Calculated properties

Formula	Space group	System	Method	Remark	Result	observed
Cd2Mg2S3Se	Cm	neutral Mg_i center, supercell of 32 atoms	TPSSh	doubtful	computed largest gap near EF 1.180 eV	-
ordered ZnS0.125Se0.875	Cm	neutral V_Se center (site 5 of 5), supercell of 32 atoms	r²SCAN	doubtful: the k-points may have missed a band edge, or a crossing of bands	computed largest gap near EF 1.872 eV; computed HOMO-LUMO gap 1.872 eV	-
Ca2PbBr6	-	Cl substituting for Br (next to 1 Ca and 2 Pb) in a sheet, 1 in 18	PBEsol	-	computed largest gap near EF 3.602 eV; computed HOMO-LUMO gap 3.602 eV	-
ordered In0.75Al0.25P	I-42m	neutral Al_i center, supercell of 32 atoms	HSE06	-	computed largest gap near EF 0.998 eV; computed HOMO-LUMO gap 0.000 eV	In0.75Al0.25P (alloy, P63mc): band gap = 2.05 eV (nanostructure, 300 K, cathodoluminescence)
Al2GaInN4	C2/m	neutral Ga_In center, supercell of 32 atoms	SCAN+rVV10	-	computed largest gap near EF 2.525 eV; computed HOMO-LUMO gap 2.525 eV	-
HfS3	P21/m	Ru substituting for Hf, 1 in 8	optB88-vdW	-	computed largest gap near EF 0.983 eV; computed HOMO-LUMO gap 0.983 eV	undoped HfS3 (ZrSe3 type, P21/m): optical gap = 2.8 eV (optical absorption)
orthorhombic barium disilicide	Pnma	Tl_Si center (site 3 of 3), sublattice concentration 1/16	RS-DDH	doubtful	computed largest gap near EF 0.248 eV	undoped BaSi2 (orthorhombic BaSi2 type, Pnma): band gap = 1.3 eV (300 K, indirect)
Al3InP3As	Pmm2	-	evGW@r2SCAN	-	computed largest gap near EF 2.135 eV; computed HOMO-LUMO gap 2.135 eV	-
CoTl3Cl5	I4/mcm	Cd_Tl center (8-fold site), sublattice concentration 1/12	r²SCAN	-	computed largest gap near EF 1.390 eV; computed HOMO-LUMO gap 0.000 eV	-
CrLi2NaO4	I-42m	neutral V_Cr center, supercell of 32 atoms	mTASK	doubtful: the moment doesn't fit the electron count, so bands are partly filled on this k-mesh	computed largest gap near EF 2.307 eV; computed HOMO-LUMO gap 0.000 eV	-
Bi2Ca2RbCs	P4mm	neutral V_Cs center, supercell of 24 atoms	r²SCAN	-	computed largest gap near EF 1.411 eV; computed HOMO-LUMO gap 0.000 eV	-
InSb5Se4Te5	-	two-dimensional crystal	MS1	-	computed largest gap near EF 0.654 eV; computed HOMO-LUMO gap 0.654 eV	-
AlGa3P2As2	Cmm2	Te_P center, sublattice concentration 1/8	r²SCAN	-	computed largest gap near EF 1.554 eV; computed HOMO-LUMO gap 0.000 eV	-
Zn6S3SeTe2	Cm	neutral V_S center (site 1 of 3), supercell of 24 atoms	DD-RSH-CAM	-	computed largest gap near EF 2.185 eV; computed HOMO-LUMO gap 2.185 eV	-
Pb4GeTe5	C2/m	neutral V_Te center (site 2 of 3), supercell of 30 atoms	HSE06	-	computed largest gap near EF 0.488 eV; computed HOMO-LUMO gap 0.488 eV	-
ordered Hg0.75Zn0.25S	P-43m	neutral V_Hg center, supercell of 32 atoms	r²SCAN	-	computed largest gap near EF 0.665 eV; computed HOMO-LUMO gap 0.000 eV	-
SnZrSe4	-	neutral V_Se center (site 1 of 3) in a sheet, supercell of 36 atoms	HSE06	doubtful: the run may have ended in a false, metastable or unconverged electronic or spin state	computed largest gap near EF 0.912 eV; computed HOMO-LUMO gap 0.000 eV	-
2H delafossite copper aluminum oxide	-	Mn_Cu center, sublattice concentration 1/8	HSE06	-	computed largest gap near EF 1.071 eV; computed HOMO-LUMO gap 0.887 eV; cell spin magnetic moment 4 μB; maximum site-projected spin moment 3.720 μB	-
Ni2ScAsO6	R3	Cd_Sc center, sublattice concentration 1/4	r2SCAN0	doubtful: the run may have ended in a false, metastable or unconverged electronic or spin state	computed largest gap near EF 4.164 eV; computed HOMO-LUMO gap 0.000 eV	-
ZnCs2P2Se6	P-1	As_Se center (site 1 of 6), sublattice concentration 1/24	RS-DDH	doubtful	computed largest gap near EF 1.317 eV; computed HOMO-LUMO gap 1.317 eV	-
VCa2O3	Immm	-	HSE06	-	computed largest gap near EF 3.576 eV; computed HOMO-LUMO gap 3.576 eV; maximum site-projected spin moment 2.409 μB	-
In4GaAl3P8	Cm	-	PBEsol	-	computed largest gap near EF 1.244 eV; computed HOMO-LUMO gap 1.244 eV	-
Zn4Mg2SeTe5	P3m1	neutral Zn_Mg center (site 1 of 2), supercell of 36 atoms	r²SCAN	-	computed largest gap near EF 1.305 eV; computed HOMO-LUMO gap 1.305 eV	-
ZnMgSiO4	C2/m	neutral V_Si center, supercell of 28 atoms	r2SCANh	-	computed largest gap near EF 2.595 eV; computed HOMO-LUMO gap 0.905 eV; cell spin magnetic moment 4 μB; maximum site-projected spin moment 0.861 μB	-
Al3In4P7	R3m	neutral V_In center (site 4 of 4), supercell of 42 atoms	r2SCAN0	doubtful: a hybrid seldom loses a moment, so this one has probably kept a false state from its start	computed largest gap near EF 0.812 eV; computed HOMO-LUMO gap 0.000 eV; cell spin magnetic moment 0.000 μB; maximum site-projected spin moment 0.509 μB	-
TiBaLi2O4	I-42m	neutral V_O center, supercell of 32 atoms	DD-r2SCANH	-	computed largest gap near EF 3.655 eV; computed HOMO-LUMO gap 3.615 eV	-
zinc blende magnesium selenide	F-43m	-	HISS	-	computed largest gap near EF 4.131 eV; computed HOMO-LUMO gap 4.131 eV	band gap = 4.05 eV (zinc blende, 300 K)
monoclinic arsenic telluride	-	Pt_As center (6-fold site), sublattice concentration 1/12	HSE06+D3(BJ)	-	computed largest gap near EF 0.754 eV; computed HOMO-LUMO gap 0.000 eV	undoped As2Te3 (C2/m): band gap = 0.43 eV
ZnCd5S2Se4	Cm	neutral Se_S center (site 2 of 2), supercell of 36 atoms	HSE06	-	computed largest gap near EF 1.761 eV; computed HOMO-LUMO gap 1.761 eV	-
GaAgBr2I2	P1	neutral He_i center, supercell of 30 atoms	HISS	-	computed largest gap near EF 4.181 eV; computed HOMO-LUMO gap 4.181 eV	-
BiGaPd2Ti2	I-42d	neutral Ti_Bi center, supercell of 24 atoms	HSE06	-	computed largest gap near EF 0.477 eV; computed HOMO-LUMO gap 0.000 eV	-
ordered Cd0.8Zn0.2S	I-4	N_S center (next to 4 Cd), with 20% nitrogen	PBEsol+D3	-	computed largest gap near EF 1.113 eV; computed HOMO-LUMO gap 0.000 eV	-